DFT results

| compound | space group | case | functional | remark | result | experiment |
|---|---|---|---|---|---|---|
| KZr2PbO6 | C2/c | - | MACE-MPA-0 (machine-learned potential) | - | minimum optical phonon frequency ω_min at the Γ point (imaginary modes negative) -152.3 cm^-1 | - |
| tetragonal W8Pt | I4/mmm | - | PBEsol | - | cell volume per atom 15.7 Å³ per atom | - |
| monoclinic La4IrO7 | C2/m | -3% uniaxial strain along [010] | PBEsol | - | DOS within ~0.4 eV of E_F 0.132 states/eV per atom; strain-induced change in total energy 11.58 meV per atom; axial stress under uniaxial loading (tensile positive) -8.195 GPa | - |
| tetragonal Pb4MnSe2Te3 | I4mm | +1.2% biaxial strain in the (001) plane | WC | not the ground state | maximum site-projected spin moment 4.612 μB | - |
| rhombohedral ScFe6Ge4 | R-3m | spins parallel | r2SCAN | - | DOS within ~0.4 eV of E_F 0.490 states/eV per atom; DOS spin polarization near E_F -21.34 %; maximum site-projected spin moment 2.763 μB | - |
| rhombohedral CaFeSb2O6 | R3 | - | OFR2 | - | total magnetic moment per atom 0.40 Bohr magnetons per atom | - |
| monoclinic Pd6Au5In | P2/m | - | MACE-MPA-0 (machine-learned potential) | - | formation energy per atom -0.21 eV/atom | - |
| orthorhombic La4SiSbSe2 | Imma | on the lattice of La4SiSbTe2 | PBEsol | - | theoretical electronic band gap 0.00 eV | - |
| monoclinic Co2Ru4Ni6Cu3 | C2/m | -0.75% uniaxial strain along [010] | HSE06 | - | theoretical electronic band gap 0.00 eV | - |
| hexagonal CaYSe2 | P63/mmc | - | r2SCAN | - | cell volume per atom 25.1 Å³ per atom | - |
| trigonal Cd3Be5S4Se4 | P3m1 | at 16 GPa | r²SCAN+D4 | - | reciprocal of the direction-averaged inverse hole effective mass 0.408 mₑ | - |
| epsilon-Ti2N | - | - | r2SCAN | - | cell volume per atom 12.3 Å³ per atom | volume 12.37 Å³/atom (diffraction) |
| cubic Ba2MgSeO6 | Fm-3m | -2.4% biaxial strain in the (001) plane | PBEsol | - | median energy of optical excitations 9.319 eV; strain-induced change in total energy 10.90 meV per atom; mean in-plane stress (negative in compression) -5.877 GPa | - |
| cubic BaBi2O4 | Fd-3m | - | MACE-MPA-0 (machine-learned potential) | - | formation energy per atom -1.77 eV/atom | - |
| hexagonal Sr3MnN3 | P63/m | +0.5% biaxial strain in the (0001) plane | HSE06 | - | maximum site-projected spin moment 1.842 μB | - |
| ZrAl3-type MnPd3 | - | +2% biaxial strain in the (100) plane | CHGNet 0.3.0 (machine-learned potential) | - | strain-induced change in total energy 1.729 meV per atom; mean in-plane stress (negative in compression) 0.749 GPa | - |
| monoclinic MnCoPd2Ni2 | P2/m | - | HSE06 | - | total magnetic moment per atom 1.52 Bohr magnetons per atom | - |
| orthorhombic MnAu5 | Pmmn | -2.4% biaxial strain in the (100) plane | r2SCAN | - | DOS within ~0.4 eV of E_F 0.309 states/eV per atom; DOS spin polarization near E_F -25.12 %; maximum site-projected spin moment 4.250 μB | - |
| Pb3Cd2Se5 | R-3m | +1% uniaxial strain along [11-20] | r2SCAN | - | m_e* 0.19 mₑ | - |
| hexagonal ScSeF | P63mc | - | PBEsol | - | minimum optical phonon frequency ω_min at the Γ point (imaginary modes negative) 66.61 cm^-1; direction-averaged optical dielectric constant 6.990; n_avg (long-wavelength limit, mean over directions) 2.644 | - |
| TiV2Ta3Ge3 | Amm2 | +4.5% shear strain between [001] and [100] | PBEsol+DMFT | - | maximum PM-phase persistent d-shell moment 0.623 μB; highest instantaneous on-site magnetic moment of the d electrons 1.944 μB; quasiparticle mass enhancement factor m*/m_b 1.374 | - |
| cubic Ti3GaC | Pm-3m | - | SevenNet-l3i5 (machine-learned potential) | - | longitudinal sound speed in the polycrystalline material 7.079 km s⁻¹; transverse acoustic velocity v_T in polycrystalline form 3.515 km s⁻¹; Debye temperature from elastic constants 481.5 K | - |
| trigonal PbCd2Te3 | P3m1 | - | PBEsol+D3 | - | theoretical lowest direct band-gap energy E_dir 0.852 eV | - |
| rhombohedral Ti2CoAl2 | R3m | - | SevenNet-0 (machine-learned potential) | - | formation energy per atom -0.29 eV/atom | - |